Simulation summary

[DFT-PBEsol] La₂CuZnAl₆ [P4mm]: shear modulus (Hill average) = 52.31 GPa, Young's modulus (Hill average) = 129.8 GPa, elastic constant C11 = 145.3 GPa, elastic constant C12 = 34.62 GPa, elastic constant C13 = 65.99 GPa, elastic constant C33 = 127.2 GPa
[rVV10] Ge₄F₄I₃Br [Cm]: shear modulus (Hill average) = 9.11 GPa, Young's modulus (Hill average) = 23.09 GPa, highest zone-centre vibration of the computed cell = 424.6 cm⁻¹, Poisson's ratio (Hill average) = 0.267
[MACE-MPA-0 (machine-learned potential)] SrPd₂GeP [I4mm]: shear modulus (Hill average) = 30.73 GPa, Young's modulus (Hill average) = 81.48 GPa, elastic constant C11 = 126.7 GPa, elastic constant C12 = 34.16 GPa, elastic constant C13 = 68.28 GPa, elastic constant C33 = 110.1 GPa
[SevenNet-0 (machine-learned potential)] MoZnAl₂ [I-4m2]: shear modulus (Hill average) = 22.19 GPa, Young's modulus (Hill average) = 63.44 GPa, elastic constant C11 = 154.7 GPa, elastic constant C12 = 150.1 GPa, elastic constant C13 = 128.0 GPa, elastic constant C33 = 241.7 GPa
[PET-OMat-S (machine-learned potential)] CaPd₃Ge [P4mm]: shear modulus (Hill average) = 32.39 GPa, Young's modulus (Hill average) = 87.04 GPa, elastic constant C11 = 123.3 GPa, elastic constant C12 = 58.67 GPa, elastic constant C13 = 83.51 GPa, elastic constant C33 = 158.5 GPa
[PET-OMat-S (machine-learned potential)] CaCu₂Al [P6₃/mmc]: shear modulus (Hill average) = 30.70 GPa, Young's modulus (Hill average) = 76.65 GPa, elastic constant C11 = 144.3 GPa, elastic constant C12 = 46.93 GPa, elastic constant C13 = 17.57 GPa, elastic constant C33 = 59.16 GPa
[MACE-MPA-0 (machine-learned potential)] Co3Ga2Ge [Cmmm]: shear modulus (Hill average) = 58.82 GPa, Young's modulus (Hill average) = 159.2 GPa, Poisson's ratio (Hill average) = 0.354, longitudinal speed of sound in a polycrystal = 5.359 km/s, transverse speed of sound in a polycrystal = 2.550 km/s, elastic Debye temperature = 374.1 K
[PET-OMAD-S (machine-learned potential)] hcp Ca [P63/mmc]: shear modulus (Hill average) = 7.95 GPa, Young's modulus (Hill average) = 20.78 GPa, energy relative to the fcc structure = 5.24 meV/atom, Poisson's ratio (Hill average) = 0.306, longitudinal speed of sound in a polycrystal = 4.170 km/s, transverse speed of sound in a polycrystal = 2.203 km/s; vs experimental value: Ca (Fm-3m): shear modulus 7.85 GPa (0 K), Young's modulus 20.7 GPa, Poisson's ratio 0.31 (polycrystal, 295 K); Ca (fcc (A1), Fm-3m): longitudinal speed of sound 4180 m/s (348 K), transverse speed of sound 2210 m/s (348 K)
[SevenNet-l3i5 (machine-learned potential)] CaSnSeO6 [P312]: shear modulus (Hill average) = 44.95 GPa, Young's modulus (Hill average) = 117.1 GPa, elastic constant C11 = 220.3 GPa, elastic constant C12 = 109.1 GPa, elastic constant C13 = 52.03 GPa, elastic constant C33 = 107.1 GPa
[PET-MAD-S 1.6 (machine-learned potential)] Cs₂CdBr [Cmcm]: shear modulus (Hill average) = 4.96 GPa, Young's modulus (Hill average) = 12.42 GPa, highest zone-centre vibration of the computed cell = 129.4 cm⁻¹, Poisson's ratio (Hill average) = 0.251, longitudinal speed of sound in a polycrystal = 2.010 km/s, transverse speed of sound in a polycrystal = 1.159 km/s
[PET-OMAD-S (machine-learned potential)] Mg₃ZnGe₂O₈ [R-3m]: shear modulus (Hill average) = 92.37 GPa, Young's modulus (Hill average) = 234.8 GPa, elastic constant C11 = 303.0 GPa, elastic constant C12 = 114.2 GPa, elastic constant C13 = 100.9 GPa, elastic constant C33 = 301.5 GPa
[PET-OMAD-S (machine-learned potential)] Ga₂PN [Cm]: shear modulus (Hill average) = 60.09 GPa, Young's modulus (Hill average) = 152.8 GPa, highest zone-centre vibration of the computed cell = 558.0 cm⁻¹, energy of mixing from GaN and GaP in the P63mc structure = 220.5 meV/atom, Poisson's ratio (Hill average) = 0.271, Vickers hardness (empirical estimate) = 9.073 GPa
[SevenNet-l3i5 (machine-learned potential)] K₂RbScI₆ [R3]: shear modulus (Hill average) = 2.09 GPa, Young's modulus (Hill average) = 5.72 GPa, elastic constant C11 = 9.73 GPa, elastic constant C12 = 6.37 GPa, elastic constant C13 = 5.92 GPa, elastic constant C33 = 8.21 GPa
[PET-OMAD-S (machine-learned potential)] LaPd₂In [R-3m]: shear modulus (Hill average) = 23.98 GPa, Young's modulus (Hill average) = 64.75 GPa, elastic constant C11 = 126.1 GPa, elastic constant C12 = 71.85 GPa, elastic constant C13 = 46.39 GPa, elastic constant C33 = 88.21 GPa
[MACE-MPA-0 (machine-learned potential)] La₂Co₂AlSi [P4mm]: shear modulus (Hill average) = 24.32 GPa, Young's modulus (Hill average) = 60.60 GPa, elastic constant C11 = 106.2 GPa, elastic constant C12 = 33.19 GPa, elastic constant C13 = 20.68 GPa, elastic constant C33 = 40.49 GPa
[hybrid DFT (HSE06)] HfHgCu4 [F-43m]: shear modulus (Hill average) = 73.23 GPa, Young's modulus (Hill average) = 186.5 GPa, elastic constant C11 = 223.7 GPa, elastic constant C12 = 94.24 GPa, elastic constant C44 = 79.53 GPa, Poisson's ratio (Hill average) = 0.274